Computed values

Within PET-MAD-S 1.6 (machine-learned potential), Cs$_{2}$SSe$_{4}$TeV$_{2}$ (space group P1) is found to have a formation energy per atom of -0.99 eV per atom.
Zr6AlN (space group R-3) was studied in r2SCAN, where its formation energy per atom equals -0.60 eV per atom.
CoNi2Ag (space group R-3m) was studied in PET-OMat-S (machine-learned potential), where its formation energy per atom equals 0.19 eV per atom.
Within vdW-DF-cx, zinc gallium oxide (Zn$_{2}$Ga$_{2}$O$_{5}$) (space group R3m) (remark: doubtful: it includes the strain energy of another functional's geometry) is found to have a formation energy per atom of -1.76 eV per atom.
copper silver bismuth oxide (CuAgBi$_{2}$O$_{4}$) (space group C2/m) was studied in SevenNet-l3i5 (machine-learned potential), where its formation energy per atom equals -0.83 eV per atom.
Within LAK, Cd$_{2}$PPb$_{2}$Sb$_{3}$ (space group C2) (remark: doubtful: it includes the strain energy of another functional's geometry) is found to have a formation energy per atom of -0.02 eV per atom.
Within PBEsol+D3(BJ), cesium rubidium gold phosphide (Cs$_{3}$RbAu$_{2}$P$_{2}$) (space group Pm) is found to have a formation energy per atom of -0.51 eV per atom.
Within r2SCAN, Mg$_{2}$Y intermetallic (space group P6/mmm) is found to have a formation energy per atom of -0.08 eV per atom. In the lab, Mg2Y (P63/mmc) shows a formation enthalpy of -36.01 kJ/mol (calorimetry).
Within r2SCAN, tin carbide (Sn$_{2}$C) (space group I-4m2) is found to have a formation energy per atom of 0.72 eV per atom.
Within PBEsol, SrMg5Sb4 (space group P-3m1) is found to have a formation energy per atom of -0.56 eV per atom.
francium sodium chloride (Fr$_{2}$Na$_{3}$Cl$_{5}$) (space group C2/m) was studied in PBEsol, where its formation energy per atom equals -1.86 eV per atom.
Within PBEsol, C$_{4}$GeSi$_{4}$Sn (space group Cm) is found to have a formation energy per atom of 0.18 eV per atom.
Within r²SCAN+SOC, Sb$_{2}$Sc$_{3}$Se (space group Immm) is found to have a formation energy per atom of -1.37 eV per atom.
Within optB88-vdW, indium gallium arsenide (InGaAs$_{2}$) (space group I-42d) (remark: doubtful: it includes the strain energy of another functional's geometry) is found to have a formation energy per atom of -0.26 eV per atom.
Within SG4, CdMg2Zn2STe4 (space group Cm) is found to have a formation energy per atom of -0.56 eV per atom.
BrCl$_{2}$I$_{6}$Sc$_{3}$ (space group Cm) was studied in vdW-DF3-opt2, where its formation energy per atom equals -1.59 eV per atom.
MgNb2Rh3 (space group P4/mmm) was studied in OFR2 (remark: doubtful: it includes the strain energy of another functional's geometry), where its formation energy per atom equals -0.44 eV per atom.
barium copper zinc oxide (Ba$_{2}$CuZnO$_{4}$) (space group P4/mmm) was studied in r2SCAN, where its formation energy per atom equals -1.98 eV per atom.
MoRu$_{5}$ intermetallic (space group P-62m) was studied in RPA@r²SCAN, where its formation energy per atom equals -0.04 eV per atom.
Ag$_{2}$BeBr$_{2}$I$_{2}$ (space group Fmm2) was studied in r2SCAN, where its formation energy per atom equals -0.72 eV per atom.
Within r2SCAN, SrLaFe intermetallic (space group Cmcm) (remark: doubtful) is found to have a formation energy per atom of 0.18 eV per atom.
Ge$_{2}$Sn$_{3}$ (space group R3m) was studied in HSE06, where its formation energy per atom equals 0.05 eV per atom.
Within WC, AgGaSeTe (space group Cc) (remark: doubtful: it includes the strain energy of another functional's geometry) is found to have a formation energy per atom of -0.30 eV per atom.
Ca$_{2}$PtSn intermetallic (space group P4/mmm) was studied in r²SCAN+SOC, where its formation energy per atom equals -0.78 eV per atom.
Within HSE06, As$_{2}$BeCdSb$_{2}$Sn$_{2}$ (space group Fmm2) is found to have a formation energy per atom of -0.12 eV per atom.
Within LDA, As1 Li2 Rb1 (space group Fm-3m) is found to have a formation energy per atom of -0.51 eV per atom.
Within PBEsol, YGaF6 (space group R-3) is found to have a formation energy per atom of -3.38 eV per atom.
Within PET-OMat-S (machine-learned potential), indium gallium aluminum nitride (InGa$_{2}$Al$_{2}$N$_{5}$) (space group R3m) is found to have a formation energy per atom of -0.71 eV per atom.
Within r²SCAN+D3(BJ)-ATM+SOC, MgYAu$_{2}$Cd$_{2}$ intermetallic (space group P-3m1) is found to have a formation energy per atom of -0.54 eV per atom.
cesium sodium scandium selenide (CsNa$_{2}$Sc$_{3}$Se$_{6}$) (space group Cm) was studied in LAK (remark: doubtful: it includes the strain energy of another functional's geometry), where its formation energy per atom equals -1.68 eV per atom.
Within SOGGA, lead germanide (PbGe$_{5}$) (space group P-4m2) is found to have a formation energy per atom of 0.15 eV per atom.
iron nickel phosphide (FeNiP) (space group P4/nmm) was studied in LAK (remark: doubtful: it includes the strain energy of another functional's geometry), where its formation energy per atom equals -0.18 eV per atom.